Computed values

Within r²SCAN, CsNa2FeO3 [Pmmn] is found to have a net magnetization of 0.00 Bohr magnetons per atom.
Within GGA-PBEsol, PdCo₅ [P-6m2] (remark: doubtful: it includes the strain energy of another functional's geometry) is found to have an E_f of 0.08 eV per atom.
ordered InAs₀.₂₅P₀.₇₅ [P-43m] was studied in PET-MAD-S 1.6 (machine-learned potential), where its bulk modulus K equals 62 GPa.
Within GGA-PBEsol, CaCu₂Ge₂ [I4/mmm] (at the lattice parameters of CeCu₂Ge₂) is found to have a computed bandgap energy of 0.00 eV.
Within GGA-PBE, CaFeOS [Cmc2₁] (at 2 GPa) is found to have a V/N of 16.4 Å3/atom. In the lab, CaFeOS (P63mc) at ambient pressure shows a volume of 17.29 Å³/atom (293 K, diffraction).
Ni2SiO4 [Fd-3m] was studied in rigid-ion Morse (force field), where its V/N equals 9.5 Å3/atom. Experiment gives it a volume of 9.30 Å³/atom (293 K, diffraction).
MoC [P6₃/mmc] was studied in r²SCAN, where its E_f equals -0.05 eV per atom. As measured, MoC (phase not stated) has a formation enthalpy of -2 kcal/mol (298 K).
YTaO₄ [C2/m] was studied in MACE-MPA-0 (machine-learned potential), where its modulus of rigidity (Hill average) equals 40.13 GPa and its VRH Young's modulus equals 110.1 GPa. Measurements on YTaO4 (P2/c) find a Young's modulus of 182 GPa (film, nanoindentation).
A two-dimensional crystal of AlBN₂ was studied in DFT-LDA, where its in-plane ⟨Y_2D⟩ equals 154.7 N/m.
Within MACE-MPA-0 (machine-learned potential), AuAg₂Bi [P-6m2] is found to have a modulus of rigidity (Hill average) of 9.47 GPa, a VRH Young's modulus of 27.06 GPa, a c11 of 68.44 GPa, a c12 of 55.69 GPa, a c13 of 60.86 GPa and a c33 of 103.0 GPa.
Within r²SCAN, LaPd2Sb2 [P4/nmm] (-0.5% biaxial strain in the (100) plane) is found to have a V/N of 22.9 Å3/atom.
Within DFT-LDA, SrLa₂HfO₆ [P2₁/c] (shear strain of +1.2% between the [001] and [010] directions) is found to have a hole eff. mass (directional harmonic avg.) of 2.262 m₀, a ΔE vs. the undeformed cell of 0.433 meV per atom and a shear stress of 0.812 GPa.
Within GGA-PBEsol, Li2BiNbO6 [R3] (-1.5% biaxial strain in the (0001) plane, other dimensions held) (remark: doubtful) is found to have a hole eff. mass (directional harmonic avg.) of 2.167 m₀.
Cs₄PbCl₆ [R-3c] was studied in GGA-PBE, where its computed bandgap energy equals 4.24 eV. Experiment gives it an optical gap of 4.32 eV (polycrystal, optical absorption).
InCu2Sb [P-6m2] was studied in vdW-DF-cx, where its computed bandgap energy equals 0.00 eV.
Within GGA-PBE, Ca₂FeSbO₆ [P4/mmm] is found to have a density ρ of 4.768 g/cm^3, an average nearest-neighbor distance of 2.083 angstrom, an a-axis length of 3.899 angstrom, a cell length c of 8.103 angstrom and a Sb-site bond length averaged over the 6 nearest neighbours of 1.957 angstrom.
MgCuSSe [Pmm2] was studied in GGA-PBE, where its electronic DOS in a window of about ±0.2 eV centered on the Fermi energy equals 0.699 states/eV per atom and its mean carrier speed at the Fermi energy equals 2.895 10⁵ m/s.
Within RPBE, Co3Cu [P-6m2] is found to have a net magnetization of 1.21 Bohr magnetons per atom.
ordered Cd₀.₈Hg₀.₂Se [Cm] was studied in MACE-MPA-0+D3(BJ) (machine-learned potential), where its V/N equals 29.1 Å3/atom.
PbTaO₃ [Pm-3m] was studied in GGA-PBE, where its electronic DOS in a window of about ±0.2 eV centered on the Fermi energy equals 0.440 states/eV per atom.
Within GGA-PBE, Fe5Co4Pd [P4/mmm] (-1% biaxial strain in the (001) plane) is found to have a largest atomic spin magnetic moment of 2.876 μ_B, a ΔE vs. the undeformed cell of 1.146 meV per atom and a half-trace of the in-plane stress tensor (compression negative) of -1.633 GPa.
CoZnAsCl [Cm] was studied in PBE+D3(BJ) (remark: not the ground state; doubtful), where its electronic DOS in a window of about ±0.4 eV centered on the Fermi energy equals 0.594 states/eV per atom.
Within r²SCAN, AgAlTe₂ [P4/mmm] (at 1 GPa) is found to have an electronic DOS in a window of about ±0.2 eV centered on the Fermi energy of 0.398 states/eV per atom and a mean carrier speed at the Fermi energy of 8.232 10⁵ m/s.
In₈TeSSe₆ [Cm] (+1.6% biaxial (100) strain at constant perpendicular cell length) was studied in r2SCAN+D3(BJ), where its average nearest-neighbor distance equals 2.652 angstrom, its shortest In–X distance (X in the first shell) equals 2.566 angstrom and its maximum first-shell bond length around indium equals 2.818 angstrom.